Calculated properties

r²SCAN gives Tl2TeCl6 (Fm-3m) an atomic volume of 29.1 Å³ per atom. In experiments on it, the volume is 28.68 Å³/atom (diffraction).
r²SCAN predicts that Cs2MgH4 (Pnma) has an atomic volume of 23.3 Å³ per atom. In the lab, Cs2MgH4 (Pnma) shows a volume of 23.59 Å³/atom (diffraction).
r²SCAN gives Co2Pd2Pt6Si (P4/mmm) a bulk elastic modulus of 216 GPa.
HSE06 gives Sr3MgSiP4 (C2) a calculated band gap Eg of 2.07 eV.
r2SCAN+U gives K3Cu2Mn2F12 (P2) an energy change from FM to the most stable non-FM ordering of 32 meV per magnetic atom.
r2SCAN+rVV10 gives K6HgCl8 (Fm-3m) a magnetic moment of 0.00 μ_B/atom.
r2SCAN+rVV10 predicts that Cu3SbSe3 (Pnma) has an atomic volume of 20.3 Å³ per atom. Measurements on it find a volume of 20.70 Å³/atom (diffraction).
r²SCAN predicts that ReMnSi (P-62m) has a density ρ of 10.95 g/cm3, a formation energy with respect to competing phases of 21 meV atom⁻¹, an E_coh per atom of 5.43 eV atom⁻¹ and a N(EF) of 0.46 per eV per atom.
diffusion Monte Carlo on cohesion (with LDA's fixed nodes) predicts that gamma-triphosphorus pentanitride has a cohesive energy E_coh from diffusion quantum Monte Carlo of 4.57 eV atom⁻¹.
r²SCAN predicts that V6O7 (Fm-3m) has a formation energy from the elements of -2.37 eV atom⁻¹.
r2SCAN+rVV10 predicts that Ba(OH)2·H2O (Pm) has a formation energy with respect to competing phases of 35 meV atom⁻¹ and an E_coh per atom of 4.14 eV atom⁻¹.
r²SCAN predicts that Ba2CuTeO6 (C2/m) has a formation energy from the elements of -2.00 eV atom⁻¹.
r²SCAN predicts that Zr6CoTl2 (P-62m) has a density ρ of 8.62 g/cm3, a formation energy with respect to competing phases of 12 meV atom⁻¹, an E_coh per atom of 4.98 eV atom⁻¹ and a N(EF) of 0.80 per eV per atom.
r²SCAN gives BeV4N5 (R3m) (remark: the magnetic order is undecided) a maximum local magnetic moment of 0.47 Bohr magnetons, a saturation magnetisation μ_0M_s of 0.11 T, an absolute DOS spin polarization at EF of 53 % and an energy change from FM to the most stable non-FM ordering of 0.0 meV per magnetic atom.
PBE predicts that marcasite-type sodium superoxide has a magnetic moment of 0.33 μ_B/atom.
PBE predicts that PrCo4B4 (P42/n) has a density ρ of 7.32 g/cm3, a formation energy with respect to competing phases of -4 meV atom⁻¹ and a N(EF) of 0.48 per eV per atom.
PBE gives Mg2Zr5O12 (P-1) a density ρ of 5.09 g/cm3, a formation energy with respect to competing phases of 33 meV atom⁻¹ and an E_coh per atom of 6.99 eV atom⁻¹.
r²SCAN predicts that KMnO2 (Pmc21) has an atomic volume of 14.0 Å³ per atom.
G0W0@r2SCAN gives LiAgPdI6 (P312) (start: r²SCAN) a smallest direct energy gap from single-shot GW with r²SCAN orbitals and eigenvalues of 0.95 eV.
PBE gives K2Sn2S5 (C2/c) a calculated min. direct gap of 1.61 eV.
r²SCAN predicts that Li2AgIn (F-43m) has an atomic volume of 17.5 Å³ per atom. Experimentally, Li2AgIn (F-43m) has a volume of 17.74 Å³/atom (diffraction).
r2SCAN+rVV10 predicts that GdPtCu4 (F-43m) has a maximum local magnetic moment of 7.10 Bohr magnetons, a saturation magnetisation μ_0M_s of 1.03 T, an absolute DOS spin polarization at EF of 21 % and an energy change from FM to the most stable non-FM ordering of 23 meV per magnetic atom.
r²SCAN predicts that C14 Laves phase TiFe2 (P63/mmc) has a bulk elastic modulus of 146 GPa. Measurements on it find a bulk modulus of 193 GPa (powder, energy-dispersive XRD in diamond anvil cell).
r2SCAN+U predicts that Li2MnSiO4 (Pc) has a maximum local magnetic moment of 4.05 Bohr magnetons, a saturation magnetisation μ_0M_s of 0.00 T and an energy change from FM to the most stable non-FM ordering of -4 meV per magnetic atom.
HSE06 gives langasite-type Ba3Zn3(TeO6)(PO4)2 a calculated band gap Eg of 5.05 eV.
r2SCAN+rVV10 gives Hf2PoBr6 (C2/m) a mass fraction released as Br in the first step of 34.4 %.
r²SCAN gives ZrMnAl (Amm2) (remark: the magnetic order is undecided) a magnetic moment of 0.38 μ_B/atom.
PBE predicts that T1-phase sodium niobate has an atomic volume of 12.1 Å³ per atom. Experiment gives NaNbO3 (Pbcm) a volume of 11.88 Å³/atom (diffraction).
r²SCAN gives Ca3MoP3 (R-3) a density ρ of 2.88 g/cm3, a formation energy with respect to competing phases of 85 meV atom⁻¹ and an E_coh per atom of 4.22 eV atom⁻¹.
r²SCAN predicts that SrPbI (P4/nmm) has an atomic volume of 36.2 Å³ per atom.
r2SCAN+D4 gives Hg9O6Br2 (P1) a density ρ of 10.23 g/cm3.
r²SCAN gives ZnBe3O4 (P63mc) a formation energy from the elements of -2.57 eV atom⁻¹.